Simulation summary

Formula  Symmetry  Case  Method  Result  lab value
La3Ni4Si4  Immm  -  r²SCAN  energy given off on taking up N2 5.01 eV per molecule; mass that the first step takes up as N2 3.7 %  -
Mn2ZnN  Cmcm  (001) surface  r²SCAN  surface energy 1.13 J/m²  -
RhBO3  R-3c  -  the RPA on formation and cohesion (on r2SCAN's orbitals)  cohesive energy by the RPA 5.46 eV per atom; formation energy by the RPA -1.73 eV per atom  -
RbMg4As3  P4/mmm, #123  -  r²SCAN  formation energy -0.81 eV per atom  -
Cd3Se2S  P3m1, #156  -  HSE06  calculated band gap 1.59 eV  -
(1 0 0)-oriented Pb3GeTe4 surface  Pm-3m, #221  -  r2SCAN+rVV10  surface energy 0.30 J/m²  -
Sb2O3  Pccn  -  diffusion Monte Carlo on cohesion (with LDA's fixed nodes, against r2SCAN)  correction by diffusion Monte Carlo to the cohesive energy 0.01 eV per atom  -
(1 0 0)-oriented HfVMo surface  Imma, #74  -  r²SCAN  surface energy 2.71 J/m²  -
Ti2Ta3W  P-1, #2  -  r²SCAN  bulk modulus 182 GPa  -
TeSe3O9  Cc, #9  -  diffusion Monte Carlo on cohesion (with LDA's fixed nodes)  cohesive energy by diffusion Monte Carlo 3.20 eV per atom  -
Mg2TeO5  C2/c, #15  -  r²SCAN  calculated least direct gap 3.43 eV  -
Nd11Cu4In9  Cmmm, #65  -  r²SCAN  volume 26.2 Å³ per atom  -
MnC4N4H20Te2  C2/c  -  r2SCAN+rVV10  bulk modulus 14 GPa  -
La3Nb8O24  C2/m, #12  -  r²SCAN  net magnetic moment 0.00 μB per atom  -
Fe5Ge2  C2/m  -  r²SCAN  largest atomic moment 2.74 μB; magnetisation 1.75 T; size of the spin polarisation at Fermi level 39 %; lead of parallel spins over the best other order 73 meV per magnetic atom  -
(0 1 0)-oriented SiClF3 surface  P21, #4  -  r2SCAN+rVV10  surface energy 0.11 J/m²  -
CeNi6Zn6  Immm, #71  -  r²SCAN  density 8.52 g/cm³; energy above competing phases 42 meV/atom; cohesive energy 3.39 eV/atom; states at Fermi level 0.56 per eV per atom  -
HfIrGe  Pnma, #62  spin polarization neglected  r²SCAN  calculated band gap 0.00 eV  HfIrGe (Pnma): band gap 0 eV (a metal, no gap)
La4Si2O7Se3  I41/amd  -  HSE06  net magnetic moment 0.00 μB per atom  -
hexagonal InGaO3  P63/mmc, #194  -  HSE06, with r2SCAN's spin-orbit correction  calculated band gap in the cell 3.34 eV  InGaO3 (β-Ga2O3 type, C2/m): band gap 3.3 eV (approximate)
Ba3CoO5  I4/mcm, #140  -  r2SCAN+U  volume 17.2 Å³ per atom  -
LiCuIn2S4  I-4  -  r²SCAN  bulk modulus 55 GPa  -
(0 1 1)-oriented CuSbSe surface  Pnma, #62  -  r2SCAN+rVV10  surface energy 0.52 J/m²  -
Rb4HgS3  Cc, #9  -  r²SCAN  density 3.68 g/cm³; energy above competing phases 46 meV/atom; cohesive energy 2.59 eV/atom  -
Mg2InSbO6  R3, #146  -  r²SCAN  net magnetic moment 0.00 μB per atom  -
ordered ZnTe0.5Se0.5  P-4m2, #115  -  r²SCAN  formation energy -0.68 eV per atom  -
(1 1 -1)-oriented Cu2HgSiSeS3 surface  Cm, #8  -  r²SCAN  surface energy 0.43 J/m²  -
CrV2Te4  Cm  -  r2SCAN+rVV10  density 6.47 g/cm³; energy above competing phases 3 meV/atom; cohesive energy 3.93 eV/atom; states at Fermi level 0.33 per eV per atom  -
Mn4FeAl5  P4/mmm, #123  -  r²SCAN  shear modulus 73 GPa; Young's modulus 178 GPa  -
C15 LaRu2  Fd-3m, #227  -  GGA-PBEsol  volume 18.3 Å³ per atom  volume 19.05 Å³/atom (diffraction)
(1 0 0)-oriented KGa3 surface  I-4m2, #119  -  r²SCAN  surface energy 0.58 J/m²  -
ZrMoN2  P4/mmm  -  r²SCAN  shear modulus 125 GPa; Young's modulus 322 GPa  -